Simulation summary

At the HSE06 level, CsTmW2O8 (space group P-3m1) (remark: 4f levels left out) shows a calculated minimum direct band gap of 6.38 eV and a calculated Eg (with SOC) of 6.20 eV.

At the HSEsol level, Ag1 Br6 Cs2 Nd1 (space group Fm-3m, no. 225) (remark: 4f levels left out) shows a calculated minimum direct band gap of 4.72 eV.

According to HSE06, Bi12GeO20 (space group I23) has a calculated minimum direct band gap of 3.97 eV and a calculated Eg (with SOC) of 3.28 eV. In the lab, it shows a band gap of 3.25 eV (photoconductivity).

At the HSE06 level, zinc-blende ZnS (space group F-43m) shows a calculated minimum direct band gap of 3.38 eV. As measured, it has a band gap of 3.8 eV (cubic, single crystal).

At the HSE06 level, La1 O4 V1 (space group I41/a, no. 88) shows a calculated minimum direct band gap of 4.80 eV.

At the HSE06 level, K2 Te2 Zn1 (space group Ibam, no. 72) shows a calculated minimum direct band gap of 3.09 eV. Measurements on it find a band gap of 3.0 eV (powder, optical).

At the HSE06 level, Lu2 O7 Zr2 (space group C2/m, no. 12) shows a calculated minimum direct band gap of 5.94 eV and a calculated Eg (with SOC) of 5.81 eV.

At the HSE06 level, stannite Cu2CdSiTe4 shows a calculated minimum direct band gap of 1.29 eV.